DFT results

Q: What does r²SCAN give for Al5C3N (P63mc) (-0.5% [11-20] uniaxial strain) (remark: without LO-TO splitting)?
A: The highest zone-center phonon is 894 cm-1.
When unstrained Al5C3N (P63mc) is measured, the highest zone-centre phonon is 855 cm⁻¹ (powder, Raman backscattering).